{"formula": "SrSn3Se4", "sg": "Cmmm", "case": "on the lattice of CaSn3Se4", "xc": "r2SCAN-L", "computed band gap [eV]": 0.00}
{"formula": "Ga2In5N7", "sg": "R3m", "xc": "PBEsol", "energy of formation [eV per atom]": -0.10}
{"formula": "Hg3CdSe2Te2", "sg": "R3m", "xc": "BLYP", "remark": "doubtful: it includes the strain energy of another functional's geometry", "energy of formation [eV per atom]": -0.15}
{"formula": "MgZnCdSe3", "sg": "P1", "xc": "PBEsol", "bulk modulus [GPa]": 54}
{"formula": "CGaNSi", "sg": "P3m1", "xc": "r2SCAN", "elastic Debye temperature [K]": 841.7}
{"formula": "Mg4PbSeTe4", "sg": "I4/mmm", "case": "at 4 GPa", "xc": "LDA", "volume [Å³ per atom]": 24.4}
{"formula": "Ca10CdMg", "sg": "I4/mmm", "xc": "MACE-MPA-0 (machine-learned potential)", "volume [Å³ per atom]": 38.3}
{"formula": "Au2BCIn2Ni4", "sg": "I4/mmm", "xc": "r2SCAN+rVV10", "density of states within about 0.2 eV of the Fermi level [states/eV per atom]": 0.381}
{"formula": "VIrRh2", "sg": "P4/mmm", "xc": "RPA@r2SCAN", "energy of mixing from VIr3 and VRh3 in the Pm-3m structure [meV/atom]": 5.159}
{"formula": "FrLuSe2", "sg": "R-3m", "xc": "r2SCAN", "lattice constant a [Å]": 4.176, "lattice constant c [Å]": 25.49, "density [g/cm³]": 7.194, "mean distance to the nearest neighbour [Å]": 3.046}
{"formula": "Cd4Zn3Te7", "sg": "R3m", "xc": "PBEsol", "mean electron mass [electron masses]": 0.07}
{"formula": "InLuSe2", "sg": "R3m", "case": "-1% isotropic strain within the (0001) plane", "xc": "PBEsol", "lowest optical phonon at the zone centre (negative if imaginary) [cm⁻¹]": 46.13}
{"formula": "CuOTeY", "sg": "P4/nmm", "xc": "HISS", "computed smallest direct gap [eV]": 3.043, "shear modulus (Hill average) [GPa]": 37.44, "Young's modulus (Hill average) [GPa]": 97.27, "elastic constant C11 [GPa]": 171.8, "elastic constant C12 [GPa]": 42.05, "elastic constant C13 [GPa]": 49.43}
{"formula": "As5Mn2P3", "sg": "P1", "xc": "PBEsol", "highest zone-centre vibration of the computed cell [cm⁻¹]": 427.1, "energy of mixing from MnP4 and MnAs4 in the P-1 structure [meV/atom]": 46.07}
{"formula": "F6MnTl", "sg": "R-3", "xc": "r2SCAN", "remark": "doubtful: two programs disagree under PBEsol", "volume [Å³ per atom]": 14.5}
{"formula": "CaGe2MnNi", "sg": "I-4m2", "xc": "PET-OMat-S (machine-learned potential)", "elastic constant C44 [GPa]": 48.80, "Poisson's ratio (Hill average)": 0.247, "longitudinal speed of sound in a polycrystal [km/s]": 4.605, "transverse speed of sound in a polycrystal [km/s]": 2.668, "elastic Debye temperature [K]": 341.2}
{"formula": "GeSiTi2Zr2", "sg": "P4mm", "case": "(001) plane strained biaxially by +2%, remaining dimensions unchanged", "xc": "PBEsol", "remark": "without LO-TO splitting", "top optical phonon [cm⁻¹]": 332}
{"formula": "F6ScV", "sg": "Fm-3m", "xc": "rSCAN", "remark": "doubtful: it includes the strain energy of another functional's geometry", "energy of formation [eV per atom]": -3.72}
{"formula": "Sn7S5SeTe", "sg": "R3m", "case": "on the lattice of Pb7S5SeTe", "xc": "r2SCAN", "remark": "without LO-TO splitting", "top optical phonon [cm⁻¹]": 214}
{"formula": "wurtzite ClLi", "xc": "PBEsol", "volume [Å³ per atom]": 20.1, "measured": "ClLi (Fm-3m): volume = 17.00 Å³/atom (diffraction)"}
{"formula": "CdP2Si chalcopyrite", "case": "+3.6% uniaxial deformation along [110], cell otherwise fixed", "xc": "HSE06", "computed band gap [eV]": 1.92, "measured": "unstrained CdP2Si (chalcopyrite, I-42d): band gap = 2.2 eV (0 K)"}
{"formula": "hexagonal β-CCuNS", "xc": "PBEsol", "mean electronic relative permittivity": 4.985, "long-wavelength refractive index (mean over directions)": 2.233, "birefringence (extraordinary less ordinary index)": 0.591}
{"formula": "Fr3ScF6", "sg": "I4/m", "xc": "r2SCAN", "energy of formation [eV per atom]": -3.50}
{"formula": "ClO6PtRb", "sg": "P312", "xc": "SevenNet-0 (machine-learned potential)", "lowest optical phonon at the zone centre (negative if imaginary) [cm⁻¹]": 66.40}